## WMoSe2Te2 [C2/m, no. 12]
HSE06+D3 results
calculated E_g^dir: 1.565 eV

## Sr2SiO4 [P21/m, no. 11]
HSE06 results
calculated E_g^dir: 6.167 eV

## (100)-oriented AgCd2AlS4 surface [I-42m, no. 121], slab thickness = 5.7 Å
HSE03 results
calculated E_g^dir: 2.413 eV

## Ba2Nb2O7 [C2/m], (110) surface, 12.4 Å film
r2SCAN results
calculated E_g^dir: 4.624 eV

## Ca3N2 [P-3m1]
HSE06 results
calculated E_g^dir: 2.896 eV
experiment: Ca3N2 (α, anti-bixbyite, Ia-3): band gap 1.55 eV

## (11-20)-oriented HgIn4P4S surface [R3m, no. 160], slab thickness = 6.2 Å
r2SCAN results
calculated E_g^dir: 1.304 eV

## LuInO3 [Pnma], (100) surface, 11.4 Å film
HSE06 results
calculated E_g^dir: 3.231 eV

## InGaSTe [P-3m1, no. 164]
r2SCAN+D3(BJ) results
calculated E_g^dir: 0.216 eV

## (100)-oriented Cs2MgCl4 surface [I4/mmm, no. 139], slab thickness = 10.1 Å
r2SCAN results
calculated E_g^dir: 5.319 eV

## PtS2Cl2 [C2/m, no. 12]
r2SCAN+D3(BJ) results
calculated E_g^dir: 0.952 eV

## RbHS [P21/m, no. 11]
PBEsol+D3(BJ) results
calculated E_g^dir: 2.985 eV

## LiLa2TaO6 [R-3], (11-20) surface, 8.5 Å film
PBEsol results
remark: doubtful: the cells may differ in a second way, such as a distortion that only some of them made, so their differences needn't come from the stated change
calculated E_g^dir: 3.743 eV

## (001)-oriented Cs2BaI4 surface [C2/m, no. 12], slab thickness = 9.3 Å
HSE06 results
calculated E_g^dir: 4.431 eV

## (010)-oriented Mg3S2Se surface [Immm, no. 71], slab thickness = 13.2 Å
HISS results
calculated E_g^dir: 3.952 eV

## (010)-oriented double perovskite Sr2LuBiO6 surface, slab thickness = 5.9 Å
optB88-vdW results
calculated E_g^dir: 1.223 eV

## (10-11)-oriented ilmenite-type ZnTiO3 surface, slab thickness = 8.4 Å
HISS results
calculated E_g^dir: 5.344 eV
experiment: bulk ZnTiO3 (R-3): band gap 3.1 eV

## (11-20)-oriented RbScGeCl6 surface [P312, no. 149], slab thickness = 6.7 Å
HSE06 results
calculated E_g^dir: 4.786 eV

## (100)-oriented MgC2 surface [P42/mnm, no. 136], slab thickness = 7.8 Å
PBEsol results
calculated E_g^dir: 2.750 eV

## (001)-oriented wolframite-type MgWO4 surface, slab thickness = 9.9 Å
PBE0@PBE results
calculated E_g^dir: 5.872 eV
experiment: bulk MgWO4 (wolframite, P2/c): band gap 4.06 eV (direct, optical absorption)

## (100)-oriented Fr4OCl2 surface [I4/mmm, no. 139], slab thickness = 8.7 Å
HSE06 results
calculated E_g^dir: 1.048 eV

## Ba2AgSbO6 [I4/m, no. 87]
r2SCAN+D4 results
calculated E_g^dir: 1.112 eV

## In3Ga2P5 [Imm2]
r2SCAN+D3(BJ)-ATM results
calculated E_g^dir: 1.383 eV

## (001)-oriented Zn2WO4 surface [C2/c, no. 15], slab thickness = 4.3 Å
WC results
remark: doubtful: the cells may differ in a second way, such as a distortion that only some of them made, so their differences needn't come from the stated change
calculated E_g^dir: 1.150 eV

## (110)-oriented Al2CO surface [I-42d, no. 122], slab thickness = 9.4 Å
rVV10 results
calculated E_g^dir: 1.407 eV

## (010)-oriented InGaAl3Sb5 surface [Imm2, no. 44], slab thickness = 8.8 Å
mBEEF results
calculated E_g^dir: 1.006 eV

## (110)-oriented GaTaO4 surface [Pnc2, no. 30], slab thickness = 8.5 Å
OFR2 results
calculated E_g^dir: 3.499 eV

## (111)-oriented Cs2PoI6 surface [Fm-3m, no. 225], slab thickness = 20.3 Å
HSE06 results
calculated E_g^dir: 2.555 eV

## Ge4C [C2/m], (110) surface, 14.4 Å film
AM05 results
remark: doubtful: the gap is so narrow that the bands may be crossed or inverted
calculated E_g^dir: 0.237 eV

## LuTeH [P-6m2, no. 187]
PBEsol results
calculated E_g^dir: 1.337 eV

## (110)-oriented LiO surface [Pnma, no. 62], slab thickness = 7.9 Å
HSE06 results
calculated E_g^dir: 4.216 eV
experiment: bulk LiO (P63/mmc): optical gap 3.0 eV (powder, 295 K, UV/Vis diffuse reflectance)

## (100)-oriented GaAl2P2Sb surface [I-4m2, no. 119], slab thickness = 4.0 Å
HSE06 results
calculated E_g^dir: 2.005 eV

## Pb3ZnSTe3 [Amm2], (110) surface, 10.3 Å film
r2SCAN results
calculated E_g^dir: 1.325 eV